DFT results

At the mBEEF level, BeAg2SiTe4 (I-42m) shows a cell volume per atom of 27.9 Å³/atom.

According to HSE06, trigonal ordered As2Se0.5S0.5 (P-3m1) (remark: doubtful: it includes the strain energy of another functional's geometry) has a ΔH_f of 0.04 eV atom⁻¹.

At the rev-vdW-DF2 level, AuCl3 (P21/c) (+2% biaxial strain in the (001) plane) shows a m_e* of 1.79 m_0.

According to PBEsol, cubic LiCu4In (F-43m) has a calculated energy gap of 0.00 eV.

According to HSE06, orthorhombic HfZrNi2Au (Cmmm) has an electronic density of states near the Fermi level (within about 0.2 eV) of 0.341 states/eV per atom.

At the PBE0-1/3 level, α-caesium lead bromide (remark: doubtful: it includes the strain energy of another functional's geometry) shows a relative energy vs. the Pnma polymorph of 10.85 meV atom⁻¹.

According to HLE16, tetragonal ordered Ga0.8Al0.2P (I-4m2) has a calculated energy gap of 2.48 eV.

According to r²SCAN+rVV10, triclinic SnPb5O8 (P-1) has a photon energy at which the absorption coefficient reaches 10 μm⁻¹ of 3.043 eV, a reflectance at 589 nm of 18.87 %, a refractive index at 589 nm of 2.536, an extinction coefficient at 589 nm of 0.000, a refractive index at 193 nm of 1.583 and an extinction coefficient at 193 nm of 1.402.

At the PBEsol level, tetragonal HfMgTi2Sb2 (I4mm) (remark: doubtful: the average over energy may be far from the value at the Fermi level itself, and can even change the other way) shows an electronic density of states near the Fermi level (within about 0.2 eV) of 0.898 states/eV per atom.

According to HSE06, monoclinic BaAgCl6 (C2/m) has a calculated energy gap of 0.00 eV.

At the PBEsol level, Li2YScTe4 (P2/m) (remark: doubtful) shows a m_e* of 0.42 m_0.

At the HSE06 level, hexagonal Fe2AsTe (P6_3/mmc) shows a magnetic moment per atom of 1.11 μB per atom.

According to rev-vdW-DF2, orthorhombic selenium(VI) oxide (Cmcm) (under an applied pressure of 4 GPa) (remark: doubtful) has a hole effective mass (harmonic mean over directions) of 2.095 m_0.

At the LDA level, trigonal PbCd2Se2Te (P3m1) shows a ΔH_f of -0.43 eV atom⁻¹.

According to r²SCAN, monoclinic Mn6ZnSn (Pm) (under an applied pressure of 2 GPa) has an electronic density of states near the Fermi level (within about 0.2 eV) of 0.601 states/eV per atom, a spin polarisation of the electronic states near the Fermi level of -2.52 % and a largest on-site spin moment of 3.940 μ_B.

According to HSE06, hexagonal TiMoPbC (P6_3mc) has a lowest zone-center optical phonon frequency (negative if imaginary) of 50.13 cm^-1.

According to r²SCAN, tetragonal Rh7Co (I4/mmm) has a magnetic moment per atom of 0.00 μB per atom.

At the r²SCAN level, cubic Li2ZnSn (F-43m) shows a longitudinal wave velocity of the polycrystalline aggregate of 4.319 km/s, a shear sound speed (polycrystalline) of 2.583 km/s and a Debye temperature Θ_D from the average sound velocity of 331.4 K.

According to HSE06, TaReTe4 (Pmmn) has a photon energy at which the absorption coefficient reaches 10 μm⁻¹ of 1.371 eV, a reflectance at 589 nm of 41.47 %, a refractive index at 589 nm of 4.393, an extinction coefficient at 589 nm of 0.967, a refractive index at 193 nm of 1.527 and an extinction coefficient at 193 nm of 2.391.

According to r²SCAN, In2CO (R-3m) (+1.6% biaxial strain in the (0001) plane) has a cell volume per atom of 15.2 Å³/atom.

At the AM05 level, tetragonal Ni2AgCu3 (P4/mmm) (remark: doubtful: it includes the strain energy of another functional's geometry) shows a ΔH_f of 0.08 eV atom⁻¹.

According to MS-B86bl, cubic BeZn3Se4 (P-43m) (ε_[001] = +1.5%, uniaxial) has a cell volume per atom of 21.7 Å³/atom.

As measured, Sr3Ti2O7 (I4/mmm) has a volume of 12.92 Å³/atom (diffraction). According to PBEsol, Ruddlesden–Popper Sr3Ti2O7 (I4/mmm) has a cell volume per atom of 12.8 Å³/atom.

According to r²SCAN+D3(BJ), triclinic PtNb2S6 (P-1) (atomic ordering with P-1 symmetry) has a density of 5.444 g/cm^3, an average distance from each atom to its closest neighbor of 2.395 angstrom, a cell length a of 6.729 angstrom, a lattice parameter b of 6.768 angstrom and a unit-cell edge length c of 8.952 angstrom.

At the optB86b-vdW level, cubic Ca2C (Fm-3m) shows a G_Hill of 31.11 GPa, a polycrystalline Young's modulus (Hill) of 79.10 GPa, an elastic stiffness constant C11 of 150.2 GPa, an elastic stiffness constant C12 of 11.36 GPa and an elastic stiffness constant C44 of 16.95 GPa.

At the r²SCAN level, hexagonal Zr2SiC (P6_3/mmc) shows an electronic density of states near the Fermi level (within about 0.2 eV) of 0.360 states/eV per atom.

At the PBEsol level, hexagonal NaNi2Ga (P6_3/mmc) shows a bulk modulus B_0 of 47 GPa.

According to SevenNet-l3i5 (machine-learned potential), orthorhombic Ti3GeO (Cmcm) has a ΔH_f of -1.44 eV atom⁻¹.

According to PET-MAD-S 1.6 (machine-learned potential), Zn3Sn3S4Se2 (C2/m) has a lowest zone-center optical phonon frequency (negative if imaginary) of -71.42 cm^-1.

According to TASK, Hf2VAl (P4/mmm) (remark: doubtful: the cells may be in different spin or electronic states, so their differences needn't come from the stated change) has an electronic density of states near the Fermi level (within about 0.2 eV) of 0.362 states/eV per atom and a Fermi velocity averaged over the Fermi surface of 4.283 10⁵ m/s.

According to BEEF-vdW, rhombohedral Ti2RuCoSb2 (R3m) has an electronic density of states near the Fermi level (within about 0.2 eV) of 0.957 states/eV per atom.

As measured, GaP0.6As0.4 (alloy, F-43m) has a band gap of 2.1 eV (300 K). According to LDA, monoclinic ordered GaP0.6As0.4 (C2) has a calculated energy gap of 1.06 eV.